DFT results

Calculations on KAsH (C2/m) with r2SCAN shifted to the HSE06 gap yield a refractive index at 589 nm (along b) of 2.04, a refractive index at 589 nm (at 28° from c) of 2.13 and a refractive index at 589 nm (at 32° from a) of 2.68.
Calculations on CsPaCl5 (C2/c) with r2SCAN+rVV10 shifted to the HSE06 gap yield a refractive index at 589 nm (at 11° from c) of 1.68, a refractive index at 589 nm (at 37° from a) of 1.73 and a refractive index at 589 nm (along b) of 1.75.
With r2SCAN shifted to the HSE06 gap, we obtain for Sr$_2$ZnSi$_2$O$_7$ (P$\bar{4}$2$_1$m) a refractive index at 589 nm (across c) of 1.66 and a refractive index at 589 nm (along c) of 1.67.
Calculations on BaAg$_2$GeTe$_3$S (P1) with r2SCAN+rVV10 shifted to the HSE06 gap yield a refractive index at 589 nm (at 34° from a) of 3.15, a refractive index at 589 nm (at 52° from c) of 3.50 and a refractive index at 589 nm (at 36° from b) of 3.69.
With r2SCAN+rVV10 shifted to the HSE06 gap, we obtain for Ca4AsSe2I (P2/m) a refractive index at 589 nm (along b) of 2.58, a refractive index at 589 nm (at 52° from a) of 2.60 and a refractive index at 589 nm (at 34° from c) of 2.77.
Calculations on PbIn$_2$Br$_2$Cl$_2$ (C2/m) with r2SCAN+rVV10 shifted to the HSE06 gap yield a refractive index at 589 nm (along c) of 2.35, a refractive index at 589 nm (along b) of 2.41 and a refractive index at 589 nm (perpendicular to the bc plane) of 2.67.
Calculations on Rb$_2$KNaO$_2$ (Ibam) with r2SCAN shifted to the HSE06 gap yield a refractive index at 589 nm (along a) of 1.81, a refractive index at 589 nm (along b) of 1.79 and a refractive index at 589 nm (along c) of 1.77.
Measurements on P4N4Cl8 (P42/n) find a refractive index of 1.678 (at 589 nm, in the basal plane, 298 K) and a refractive index of 1.675 (at 589 nm, along c, 298 K). With r2SCAN+rVV10 shifted to the HSE06 gap, we obtain for P$_4$N$_4$Cl$_8$ (K form) a refractive index at 589 nm (across c) of 1.78 and a refractive index at 589 nm (along c) of 1.83.
Calculations on SrPtH3 (C2/c) with r2SCAN shifted to the HSE06 gap yield a refractive index at 589 nm (along b) of 2.92, a refractive index at 589 nm (at 23° from c) of 2.92 and a refractive index at 589 nm (at 43° from a) of 3.19.
With r2SCAN+U shifted to the HSE06 gap, we obtain for CaLaCrTaO$_6$ (Pc) a refractive index at 589 nm (along b) of 2.13, a refractive index at 589 nm (along a) of 2.15 and a refractive index at 589 nm (perpendicular to the ab plane) of 2.20.
With r2SCAN+rVV10 shifted to the HSE06 gap, we obtain for C$_5$H$_9$NO$_6$S (P$\bar{1}$) a refractive index at 589 nm (at 25° from b) of 1.62, a refractive index at 589 nm (at 17° from a) of 1.63 and a refractive index at 589 nm (at 24° from c) of 1.72.
Calculations on Ca$_3$Sn$_2$S$_7$ (Ima2) with r2SCAN+rVV10 shifted to the HSE06 gap yield a refractive index at 589 nm (along a) of 2.24, a refractive index at 589 nm (along b) of 2.40 and a refractive index at 589 nm (along c) of 2.30.
With r2SCAN shifted to the HSE06 gap, we obtain for CsRbRhF$_6$ (P3m1) a refractive index at 589 nm (across c) of 1.68 and a refractive index at 589 nm (along c) of 1.63.
Calculations on Cs$_3$Cd$_2$Cl$_4$F$_3$ (Imm2) with r2SCAN+rVV10 shifted to the HSE06 gap yield a refractive index at 589 nm (along a) of 1.66, a refractive index at 589 nm (along b) of 1.70 and a refractive index at 589 nm (along c) of 1.72.
Calculations on K$_3$Yb(PO$_4$)$_2$ (C2/m) with r2SCAN shifted to the HSE06 gap yield a refractive index at 589 nm (at 42° from c) of 1.56, a refractive index at 589 nm (along b) of 1.57 and a refractive index at 589 nm (at 41° from a) of 1.58.
Experimentally, Tl2Cd2(SO4)3 (P213) has a refractive index of 1.73 (at 589 nm). Experimentally, Tl2Cd2(SO4)3 (P213) has a refractive index of 1.73 (powder, at 589 nm, grain immersion). Calculations on Tl$_2$Cd$_2$(SO$_4$)$_3$ (P2$_1$2$_1$2$_1$) with r2SCAN shifted to the HSE06 gap yield a refractive index at 589 nm (along a) of 1.79, a refractive index at 589 nm (along b) of 1.78 and a refractive index at 589 nm (along c) of 1.78.
With r2SCAN shifted to the HSE06 gap, we obtain for TlGeSbO$_6$ (P$\bar{3}$1c) a refractive index at 589 nm (across c) of 2.17 and a refractive index at 589 nm (along c) of 2.20.
With r2SCAN+rVV10 shifted to the HSE06 gap, we obtain for CdZrCl6 (P-31m) a refractive index at 589 nm (across c) of 1.88 and a refractive index at 589 nm (along c) of 1.97.
Calculations on Mn3Fe2Cr(PO4)6 (P1) with r2SCAN+U shifted to the HSE06 gap yield a refractive index at 589 nm (at 10° from b) of 2.02, a refractive index at 589 nm (at 61° from c) of 2.07 and a refractive index at 589 nm (at 15° from a) of 2.16.
With r2SCAN+U shifted to the HSE06 gap, we obtain for Mn$_2$VF$_6$ (P4$_2$/mnm) a refractive index at 589 nm (across c) of 1.53 and a refractive index at 589 nm (along c) of 1.54.
With r2SCAN shifted to the HSE06 gap, we obtain for MgGeSiO$_5$ (C2/c) a refractive index at 589 nm (at 42° from a) of 1.69, a refractive index at 589 nm (at 14° from c) of 1.70 and a refractive index at 589 nm (along b) of 1.71.
Calculations on Cd$_5$Te$_4$Se (P3m1) with r2SCAN+rVV10 shifted to the HSE06 gap yield a refractive index at 589 nm (across c) of 2.89 and a refractive index at 589 nm (along c) of 2.88.
With r2SCAN shifted to the HSE06 gap, we obtain for NaIrF6 (R-3) a refractive index at 589 nm (across c) of 1.13 and a refractive index at 589 nm (along c) of 1.27.
With r2SCAN shifted to the HSE06 gap, we obtain for low-pressure Mg$_3$BN$_3$ a refractive index at 589 nm (across c) of 1.90 and a refractive index at 589 nm (along c) of 2.15.
Calculations on Y3BiO6 (R-3) with r2SCAN shifted to the HSE06 gap yield a refractive index at 589 nm (across c) of 2.13 and a refractive index at 589 nm (along c) of 2.12.
Calculations on Ti$_3$O$_5$(OH)$_2$ (C2/m) with r2SCAN+rVV10 shifted to the HSE06 gap yield a refractive index at 589 nm (along b) of 2.03, a refractive index at 589 nm (at 25° from a) of 2.05 and a refractive index at 589 nm (at 33° from c) of 2.15.
Calculations on C$_{12}$H$_{10}$N$_2$O$_7$S$_2$Zn$_2$ (P$\bar{1}$) with r2SCAN+rVV10 shifted to the HSE06 gap yield a refractive index at 589 nm (at 34° from a) of 1.63, a refractive index at 589 nm (at 30° from c) of 1.96 and a refractive index at 589 nm (at 44° from b) of 2.14.
Calculations on Y4N2Te2S (C2/m) with r2SCAN shifted to the HSE06 gap yield a refractive index at 589 nm (at 60° from c) of 2.72, a refractive index at 589 nm (at 18° from a) of 3.00 and a refractive index at 589 nm (along b) of 3.01.
With r2SCAN shifted to the HSE06 gap, we obtain for Ba$_3$SnO$_4$ (Pmn2$_1$) a refractive index at 589 nm (along a) of 2.30, a refractive index at 589 nm (along b) of 2.17 and a refractive index at 589 nm (along c) of 2.16.
Calculations on BaYAgTeSe$_2$ (Cmcm) with r2SCAN+rVV10 shifted to the HSE06 gap yield a refractive index at 589 nm (along a) of 2.88, a refractive index at 589 nm (along b) of 2.81 and a refractive index at 589 nm (along c) of 2.89.
Calculations on Nd(SO4)(OH) (P21/c) with r2SCAN shifted to the HSE06 gap yield a refractive index at 589 nm (at 21° from c) of 1.73, a refractive index at 589 nm (along b) of 1.75 and a refractive index at 589 nm (at 42° from a) of 1.75.
Calculations on BiCuIrO$_6$ (Pc) with r2SCAN shifted to the HSE06 gap yield a refractive index at 589 nm (nearly perpendicular to the bc plane) of 2.42, a refractive index at 589 nm (along b) of 3.16 and a refractive index at 589 nm (at 3° from c) of 3.76.